Compound, Symmetry, Case, Method, Average volume per atom [Å3/atom], experiment
Zn2Ga2Sn, P-3m1, -, r²SCAN+rVV10, 19.4, -
scandium tantalate, C2/c, -, PET-OMAD-S+D3(BJ) (machine-learned potential), 10.6, -
SnSiO4, Cmmm, at 15 GPa, DFT-PBEsol, 9.4, -
tetragonal TaNi₃, -, -1.2% biaxial strain in the (001) plane, r²SCAN+SOC, 11.9, unstrained TaNi3 (I4/mmm): volume = 12.26 Å³/atom (diffraction)